Computed values

Calculations on Hf$_4$GeSn$_3$ (P$\bar{4}$3m, No. 215) with r²SCAN (remark: without LO-TO splitting) yield a highest-frequency Γ mode without LO–TO splitting of 198 cm^-1.
Calculations on Mn$_2$CoB$_2$ (Cmmm, No. 65) with PBEsol+SOC yield a net magnetic moment μ of 1.12 μB per atom.
Calculations on ScInAl2N4 (P2/m) (at 4 GPa) with DD-r²SCANH yield a calculated lowest direct band-gap energy E$_{dir}$ of 3.311 eV.
With PBEsol, we obtain for Cs$_2$LiIrCl$_6$ (P$\bar{3}$m1, No. 164) a Hill-averaged shear modulus G$_H$ of 6.71 GPa, a Young's modulus E in the Hill approximation of 17.20 GPa, an elastic modulus C$_{11}$ of 28.41 GPa, an elastic modulus C$_{12}$ of 8.95 GPa and an elastic modulus C$_{13}$ of 3.49 GPa.
With r²SCAN, we obtain for Co$_2$PdPt$_5$ (I4/mmm, No. 139) (+2.4% uniaxial strain along [001], other dimensions held) (remark: without LO-TO splitting) a highest-frequency Γ mode without LO–TO splitting of 222 cm^-1.
Measurements on BaAl2O4 (P63) find a band gap of 5.8 eV (approximate). With SCAN+rVV10, we obtain for barium aluminate (Ama2, No. 40) a calculated lowest direct band-gap energy E$_{dir}$ of 4.404 eV.
With r²SCAN, we obtain for Mg$_3$VO$_4$ (P2/c, No. 13) (-1.2% biaxial strain in the (100) plane) a maximum local spin moment of 2.265 μ_B, an energy relative to the unstrained structure of 3.256 meV atom⁻¹ and a mean in-plane stress σ$_∥$ (positive = tensile) of -4.683 GPa.
Calculations on Rh$_2$Zr$_3$Cd (Fmmm, No. 69) with PBEsol yield a V/N of 20.8 Å^3/atom.
With r²SCAN+D3(BJ), we obtain for Sb4Se4I3Cl (Cm) a ΔE$_f$ of -0.48 eV atom⁻¹.
With MACE-MPA-0 (machine-learned potential), we obtain for V$_2$SiO$_5$ (I4$_1$/amd, No. 141) (-1.5% uniaxial strain along [001]) a V/N of 11.5 Å^3/atom.
Experimentally, unstrained SrS (Fm-3m) has a band gap of 4.1 eV. Calculations on rock-salt strontium sulfide (+1.6% uniaxial strain along [111], other dimensions held) with r²SCAN yield a calculated bandgap of 2.91 eV.
Calculations on Sc$_6$As$_2$PSb$_3$ (C2/m, No. 12) with PBEsol (remark: without LO-TO splitting) yield a highest-frequency Γ mode without LO–TO splitting of 294 cm^-1.
With SCAN, we obtain for AuLi3 (Pm-3m) a N(E) within ~0.2 eV of E$_F$ of 0.292 states/eV per atom.
With SCAN, we obtain for Fr2Cs6Te3Se (Fmm2) (remark: doubtful: it includes the strain energy of another functional's geometry) a ΔE$_f$ of -1.19 eV atom⁻¹.
Calculations on HgZnSn$_2$Bi$_4$ (I$\bar{4}$, No. 82) with r²SCAN+SOC yield a N(E) within ~0.2 eV of E$_F$ of 0.133 states/eV per atom.
With HSE06, we obtain for InScO3 (R3c) (on the lattice of YScO3) a calculated lowest direct band-gap energy E$_{dir}$ of 4.053 eV.
Calculations on BeAl2TeSe3 (P1) with WC yield a calculated bandgap of 1.79 eV.
With SevenNet-l3i5 (machine-learned potential), we obtain for NaScCdH6 (P-6) a ΔE$_f$ of -0.09 eV atom⁻¹.
Calculations on Ta$_2$CuPdAl$_2$ (C2/m, No. 12) with HSE06 yield a calculated bandgap of 0.00 eV.
Calculations on scandium(III) selenide (R$\bar{3}$m, No. 166) with optPBE-vdW yield an electron effective mass of 0.67 m_0.
Calculations on Zn$_2$BiSbO$_6$ (R$\bar{3}$, No. 148) with r²SCAN (remark: without LO-TO splitting) yield a highest-frequency Γ mode without LO–TO splitting of 660 cm^-1.
Calculations on Zn$_2$Sn$_2$Bi$_2$PAs (P1, No. 1) with PET-MAD-S 1.6 (machine-learned potential) yield a V/N of 28.8 Å^3/atom.
Calculations on Cd$_3$Ir$_2$Ag (P4/mmm, No. 123) with SevenNet-0 (machine-learned potential) yield a V/N of 18.0 Å^3/atom.
Calculations on Hf$_3$SnO$_8$ (P2, No. 3) with PBEsol+D3(BJ)-ATM yield a V/N of 11.9 Å^3/atom.